1. rhombohedral nickel(II) oxide (space group #166), (0001)-plane biaxial strain: +1.5%: GGA-PBE (remark: doubtful) computed band gap 0.8 eV [observed: unstrained NiO (R-3m): band gap 4.0 eV (powder, O K-edge x-ray emission and absorption)]